Calculated properties

With LAK, we obtain for FeCoPdNi in P2/m ((001) in-plane biaxial strain of +0.5%) (remark: doubtful: the run may have ended in a false, metastable or unconverged electronic or spin state) a net magnetic moment μ of 1.48 Bohr magnetons per atom. When unstrained FeCoPdNi (alloy, Fm-3m) is measured, the saturation moment per atom is 1.453 μB (50 K, isothermal magnetization).
Calculations on neptunium monosulfide (NpS) in Fm-3m with LDA+SOC yield a net magnetic moment μ of 1.33 Bohr magnetons per atom.
Calculations on In7GaSe4S4 in P3m1 (+1.5% uniaxial strain along [0001]) with rev-vdW-DF2 yield a hole effective mass (harmonic mean over directions) of 0.228 m_e, an energy difference ΔE with respect to the unstrained lattice of 0.505 meV atom⁻¹ and a σ_uniaxial (tensile > 0) of 0.431 GPa.
Calculations on MoCr2C in Cmcm (-0.75% uniaxial strain along [100]) with r2SCAN yield a lattice constant a of 2.908 Å, a unit-cell parameter b of 8.548 Å, a c of 6.728 Å, a crystallographic density Dx of 8.418 g cm⁻³, an average nearest-neighbor distance ⟨dNN⟩ of 2.125 Å and a minimum first-shell distance around Mo of 2.281 Å.
Calculations on CaMnAlIn2 in P4/mmm with PET-OMat-S (machine-learned potential) (remark: not the ground state) yield an elastic constant C11 of 173.6 GPa, an elastic constant C12 of -5.50 GPa, an elastic constant C13 of 2.02 GPa, an elastic constant C33 of 156.8 GPa and an elastic constant C44 of 5.49 GPa.
With HSE06, we obtain for GaAl3P2As2 in C2 a ΔHf of -0.63 eV/atom.
Calculations on Ga3PAs2 in I-4m2 with LDA yield a ΔHf of -0.35 eV/atom.
Calculations on Pt2Ni3Pb4 in P3m1 with HSEsol yield a computed VBM–CBM gap of 0.00 eV.
With PBEsol+SOC, we obtain for GdPd2Al3 in P6/mmm a density of states within about 0.2 eV of the Fermi energy of 0.469 states/eV per atom, a maximum local spin moment of 6.774 Bohr magnetons and a maximum absolute site-resolved orbital moment m_orb of 0.041 Bohr magnetons.
Calculations on CaY2TiP4 in P2/m with vdW-DF-cx (remark: doubtful: it includes the strain energy of another functional's geometry) yield a ΔHf of -1.38 eV/atom.
With r2SCAN+D4, we obtain for C4H10N2S4 in P2_1/c ([010], [001] shear strain component = +4.5%) a computed min. direct gap of 0.822 eV.
With optB86b-vdW, we obtain for LuCu6Se8 in Fm-3m a density of states within about 0.4 eV of the Fermi energy of 0.339 states/eV per atom.
Calculations on ReRu2Sb in I4/mmm with r2SCAN yield a wavenumber of the lowest-lying optical phonon at the Brillouin zone centre (negative if imaginary) of 28.65 1/cm.
Calculations on In2Ge in Fm-3m with PET-OMat-S (machine-learned potential) yield a wavenumber of the lowest-lying optical phonon at the Brillouin zone centre (negative if imaginary) of 87.70 1/cm.
With HSE06, we obtain for CaPbZn2O2S2 in P3m1 (in the unit cell of SrPbZn2O2S2) a computed min. direct gap of 3.265 eV.
With SG4, we obtain for Cs2CeBr6 in P-3m1 (in the unit cell of Cs2CeCl6) a bulk elastic modulus of 21 GPa.
With SevenNet-l3i5 (machine-learned potential), we obtain for Ge5SSe3Te in R3m (14% unlike-species pairs, R3m ordering) a volume per atom of 24.5 Å3/atom.
With HSE06, we obtain for Y4STe5 in C2/m a ΔHf of -1.69 eV/atom.
With MACE-MPA-0 (machine-learned potential), we obtain for TiCr4Mo2 in R-3m a ΔHf of 0.01 eV/atom.
With sX-LDA, we obtain for cubic perovskite TlNiF3 in Pm-3m (remark: not the ground state) a maximum local spin moment of 1.876 Bohr magnetons.
With GW (G0W0 from r2SCAN), we obtain for MgZn2O3 in P3m1 (ε_[11-20] = +1.2%, uniaxial) a computed min. direct gap of 3.011 eV. In experiments on MgZn2O3 (alloy, P63mc), the band gap is 3.99 eV (film, optical transmission).
Calculations on rock-salt germanium selenide in Fm-3m (at a pressure of 2 GPa) with r2SCAN+rVV10 yield a volume per atom of 21.2 Å3/atom. Measurements on GeSe (Pnma) at ambient pressure find a volume of 22.91 Å³/atom (diffraction).
With WC, we obtain for Nb2VMn3 in P6_3/mmc (parallel spin configuration) (remark: doubtful) a maximum local spin moment of 0.867 Bohr magnetons.
Calculations on PtCu6Al7 in P2/m with BEEF-vdW yield a density of states within about 0.4 eV of the Fermi energy of 0.266 states/eV per atom.
With r2SCAN, we obtain for Ag8In3 in C2/m ([100], [010] shear strain component = +2.4%) a density of states within about 0.4 eV of the Fermi energy of 0.267 states/eV per atom, an energy difference ΔE with respect to the unstrained lattice of 1.793 meV atom⁻¹ and a shearing stress (τ) of 1.200 GPa.
With HSE06, we obtain for magnesium orthostannate (Mg2SnO4) in C2/m an electron effective mass m* of 0.32 m_e.
Calculations on Ba4BiO6 in R-3c ((10-10) in-plane biaxial strain of +1.2%) with BLYP yield a density of states within about 0.4 eV of the Fermi energy of 0.236 states/eV per atom.
With PET-OMAD-S (machine-learned potential), we obtain for La2Pt3Hg3 in Amm2 ((001) in-plane biaxial strain of -2.4%) a volume per atom of 21.8 Å3/atom.
Calculations on BaVO3 in Pm-3m (+3% uniaxial strain along [111]) with LAK (remark: doubtful) yield a maximum local spin moment of 1.074 Bohr magnetons.
With rev-vdW-DF2, we obtain for PtSSe in P3m1 ((0001) in-plane biaxial strain of +3%) a density of states within about 0.4 eV of the Fermi energy of 0.256 states/eV per atom, an energy difference ΔE with respect to the unstrained lattice of 19.17 meV atom⁻¹ and a mean in-plane stress (negative in compression) of 5.387 GPa.
Calculations on FeMnCo2Ni8 in P-31m with HSE06 (remark: doubtful: it includes the strain energy of another functional's geometry) yield a ΔHf of -0.09 eV/atom.
Calculations on rock-salt lanthanum nitride in Fm-3m (at a pressure of 9 GPa) with PBEsol yield a volume per atom of 17.0 Å3/atom. Experimentally, LaN (Fm-3m) at ambient pressure has a volume of 18.50 Å³/atom (diffraction).